Rb2CuAs (Cmcm, no. 63) / PBE / formation enthalpy -0.31 eV atom⁻¹
NaHoO2 (R-3m, no. 166) / PBEsol / atomic volume 13.5 Å^3/atom
Pd2InTe3 (R-3m, no. 166) / r2SCAN / atomic volume 28.0 Å^3/atom
LiNbN2 (P2/c, no. 13) / r2SCAN+rVV10 / net magnetic moment μ 0.00 μB per atom
CaMg2CdS4 (Pmn21) / r2SCAN / net magnetic moment μ 0.00 μB per atom
Cs3CuF6 (C2/m) / PBE / maximum local magnetic moment 1.10 Bohr magnetons / μ0M 0.00 T / energetic preference for ferromagnetism over the lowest-lying alternative ordering -4 meV per magnetic atom
BaGeTeO6 (P312, no. 149) / PBE / atomic volume 15.2 Å^3/atom
Hf2IrAl3 (P63/mmc, no. 194) / r2SCAN / net magnetic moment μ 0.20 μB per atom
TaO2 (P21/c, no. 14) / HSE06 / calculated min. direct gap 0.79 eV [measured: TaO2 (P42/mnm): band gap 0.3 eV (film, spectroscopic ellipsometry)]
Al3CrO6 (R-3c) / r2SCAN+U / atomic volume 8.8 Å^3/atom
Hf6Nb2Ni2Al9 (P-6m2) / r2SCAN / maximum local magnetic moment 0.30 Bohr magnetons / μ0M 0.08 T / absolute spin polarisation at the Fermi level 15 % / energetic preference for ferromagnetism over the lowest-lying alternative ordering 0.0 meV per magnetic atom
La2MnRuO6 (P21/c, no. 14) / r2SCAN / ρ_calc 7.16 g cm⁻³ / cohesive energy of the solid 6.14 eV atom⁻¹ / DOS(EF) 0.105 per eV per atom
He2CoFeF6 (P4/mmm) / r2SCAN+U fit to orders, Monte Carlo / Néel temperature TN from a fit to the energies of magnetic orderings 540 K
Na2RuF6 (P-31m, no. 162) / r2SCAN / net magnetic moment μ 0.00 μB per atom
Mn2Os (Fd-3m, no. 227) / PBE / atomic volume 11.9 Å^3/atom
Cs2HgSn (P63/mmc, no. 194) / r2SCAN / calculated Eg 0.00 eV
PdS2 (P-1, no. 2), spin-paired calculation / HSE06+D3 / atomic volume 18.1 Å^3/atom [measured: PdS2 (Pbca): volume 18.99 Å³/atom (diffraction)]
LaRhP (I41md, no. 109), element: H / r2SCAN / average binding energy of inserted H 0.34 eV
SrAlTaO5 (C2/c, no. 15) / HSE06 / atomic volume 13.3 Å^3/atom
YBeScO4 (Pnma), gap: HSE06, wavelength: 589, thickness: 500 / r2SCAN with independent particles and HSE06's gap / difference in optical absorption threshold between polarizations 0.13 eV / α(589 nm) 0.00 per μm / maximum theoretical power conversion efficiency (PCE) of a solar absorber layer 500 nm thick 0.0 % / IPA optical dielectric constant 3.47 / νd 49.5
CsFeO2 (P63mc) / r2SCAN+U / atomic volume 20.2 Å^3/atom
UCuAsN (P4/nmm, no. 129) / r2SCAN / energy released on reaction with ice 0.94 eV per molecule
ordered In0.5Al0.5Se (P-6m2, no. 187) / r2SCAN / formation enthalpy -0.74 eV atom⁻¹
K4Tc2NCl9 (P4/mmm, no. 123) / r2SCAN+rVV10 / atomic volume 26.1 Å^3/atom